When SrCaNI in P3̄m1, trigonal (under biaxial strain of -1% in the (0001) plane) is calculated with r²SCAN, the volume is 24.5 Å³/atom.
When YHfPt4Ge2 in P-6m2 is calculated with r²SCAN, the resistivity from phonons at 300 K (in the basal plane) is 10.57 μΩ cm, the resistivity from phonons at 300 K (along c) is 182.1 μΩ cm, the electron-phonon coupling constant λ is 0.204 and the electrons' mean free path at 300 K is 16.97 nm.
When ordered Fr₃OI₀.₅Br₀.₅ in P6̄m2, hexagonal is calculated with r²SCAN+D3(BJ)-ATM, the mean electron effective mass is 0.28 m_e.
We ran MACE-MPA-0+D3(BJ) (machine-learned potential) on Hg₆ZnS₂Se₅ in R3m, rhombohedral and found that its volume is 27.6 Å³/atom.
We ran r²SCAN on ordered In₀.₅Al₀.₅As₀.₅Sb₀.₅ in Pmm2, orthorhombic (uniaxial [010] strain of +1.2%) and found that its longest distance from As to its first shell of neighbours is 2.668 Å and its mean transverse strain is -0.328 %.
When ordered K₀.₅Na₀.₅InBr₂ in P2/m, monoclinic is calculated with BLYP (remark: doubtful: it includes the strain energy of another functional's geometry), the formation energy is -1.31 eV/atom.
We ran GGA-PBEsol on CsCl-type FeSi and found that its volume is 10.2 Å³/atom.
When PtCu₂Sn₂ in P6̄m2, hexagonal is calculated with r²SCAN, the volume is 18.3 Å³/atom.
When MgSc2Se2Te2 in P1 is calculated with GGA-PBEsol (remark: doubtful), the hole mass (harmonic mean over directions) is 2.910 m_e.
We ran HSE on CaGaAsO in P6₃mc, hexagonal (remark: doubtful) and found that its mean electron effective mass is 0.28 m_e.
When rutile SnO₂ is calculated with r²SCAN, the lattice constant a is 4.760 Å, the lattice constant c is 3.201 Å, the density is 6.902 g/cm³, the mean distance to the nearest neighbour is 2.059 Å, the shortest distance from Sn to its first shell of neighbours is 2.059 Å and the longest distance from Sn to its first shell of neighbours is 2.066 Å. In experiments on SnO2 (P42/mnm), a = 4.761, c = 3.201 Å (tetragonal, polycrystal, minority phase in sintered SnTe pellet, powder XRD Rietveld) and the density is 6.9 g/cm³ (tetragonal).
When C40 NbSi₂ in P6₂22, hexagonal is calculated with PET-MAD-S 1.6 (machine-learned potential), the volume is 14.5 Å³/atom. In experiments on it, the volume is 14.60 Å³/atom (diffraction).
We ran HSE on MnNiO₂ in Cmmm, orthorhombic (remark: doubtful) and found that its largest spin moment on one atom is 4.419 μB.
When ordered Sc₀.₅Al₀.₅N in R3m, rhombohedral (under biaxial strain of -1% in the (112̄0) plane) is calculated with r²SCAN, the energy relative to the unstrained cell is 2.842 meV/atom and the mean in-plane stress, positive in tension is -3.412 GPa.
We ran r²SCAN+SOC on SnCSi in Imm2, orthorhombic (under biaxial strain of +2.4% in the (001) plane) and found that its volume is 17.6 Å³/atom.
We ran LDA on Co₂NbSi₂ in I4/mmm, tetragonal and found that its volume is 12.3 Å³/atom.
We ran GGA-PBEsol on Ge₅C₃ in Cm, monoclinic (under biaxial strain of -1% in the (001) plane) and found that its lowest optical phonon at the zone centre (negative if imaginary) is 77.41 cm⁻¹.
When scheelite SrWO₄ in I4₁/a, tetragonal is calculated with MN15-L, the calculated smallest direct gap is 5.202 eV.
We ran r²SCAN on InAuNiSn in P3m1, trigonal ((112̄0) in-plane biaxial strain of +1.5%, no out-of-plane cell relaxation) and found that its electron-phonon coupling constant λ is 0.450 and its electrons' mean free path at 300 K is 9.907 nm.
We ran HSE on FrCs3Br4 in Cmmm and found that its lowest optical phonon at the zone centre (negative if imaginary) is 24.53 cm⁻¹.
When AgAlO₂ in Pna2₁, orthorhombic is calculated with HSE, the volume is 12.8 Å³/atom. When it is measured, the volume is 12.73 Å³/atom (diffraction).
We ran HISS on ScSnIO₆ in P312, trigonal ((0001) in-plane biaxial strain of +2.4%, no out-of-plane cell relaxation) and found that its calculated smallest direct gap is 2.941 eV.
When LuCuO₂ in P6₃/mmc, hexagonal (under biaxial strain of -1.5% in the (101̄0) plane) is calculated with r²SCAN+D3(BJ)-ATM, the calculated band gap is 2.90 eV.
When ordered Cs₀.₅Rb₀.₅CdP in P4mm, tetragonal is calculated with GGA-PBEsol, the highest zone-centre vibration of the computed cell is 247.1 cm⁻¹.